* alpha-AgGaO$_{2}$, gallium-site chromium (Cr$_{Ga}$), substituted fraction x = 1/7: r²SCAN net spin magnetic moment per cell 3.001 μ_B, largest local magnetic moment (spin contribution) 2.877 μ_B
* MnFe2Ni2 (R-3m), (0001) surface, 4.0 Å film: r²SCAN average nearest-neighbor distance 2.318 Å, film thickness t from the outermost nuclear positions 2.986 Å, shortest interatomic distance 2.272 Å
* MgNi2Sb (Fm-3m), Ag substituting for Ni, 1 in 16: r²SCAN average DOS within approximately ±0.4 eV of the Fermi level 0.429 states/eV per atom
* reidite (ZrSiO$_{4}$), silicon-site vanadium, substituted fraction x = 1/4: DD-r2SCANH computed maximum gap around the Fermi energy 3.880 eV, computed HOMO-LUMO energy gap ΔE$_{HL}$ 3.880 eV, net spin magnetic moment per cell 1 μ_B, largest local magnetic moment (spin contribution) 0.809 μ_B; vs measured: undoped ZrSiO4 (body-centred tetragonal, I41/amd): band gap = 6.5 eV (approximate experimental value)
* Cs2CuAuCl6 (I4/mmm): GGA-PBEsol volume 27 Å³ per atom
* rhombohedral LiNbO$_{3}$ (R3c): SevenNet-0+D3(BJ) (machine-learned potential) E$_{f}$ -2.5 eV atom⁻¹; vs measured: formation enthalpy = -1342 kJ/mol (rhombohedral, powder, 298 K, oxide melt solution calorimetry with thermochemical cycle)
* Ga2AlAs3 (Cc), (010) surface, 6.9 Å film: HSE electron affinity χ 3.6 eV
* Cs2NH5 (Cm), (010) surface, 6.6 Å film: HSE computed energy band gap 3.3 eV
* HfNb$_{2}$Te$_{6}$ (C2/m): LDA (remark: doubtful: it includes the strain energy of another functional's geometry) E$_{f}$ -0.5 eV atom⁻¹
* LaAlGe2, (001) film, about 7 Å thick (on the ordered crystal's own axes), with Sn for the outermost Al: vdW-DF-cx vacuum work function 4.1 eV
* Sn$_{2}$Ge$_{3}$Se$_{2}$Te$_{3}$ (R3m): GGA-PBEsol B$_{0}$ 44 GPa
* Zr4Cu3AuAlGa3 (R3m): r²SCAN shear sound speed (polycrystalline) 2.900 km s⁻¹, θ$_{D}$ from elastic constants 364.1 K
* MoZr$_{3}$O$_{8}$ (C222): r²SCAN volume 14 Å³ per atom
* UIrSi$_{3}$ (I4mm): GGA-PBEsol average DOS within approximately ±0.2 eV of the Fermi level 1.378 states/eV per atom, near-E$_{F}$ spin polarization 66.64 %, largest local magnetic moment (spin contribution) 1.910 μ_B
* lapieite (CuNiSbS$_{3}$): HSE volume 20 Å³ per atom
* MgZnSe$_{2}$(110) surface (Pna2$_{1}$), 10.7 Å thick: GAM electron affinity χ 3.6 eV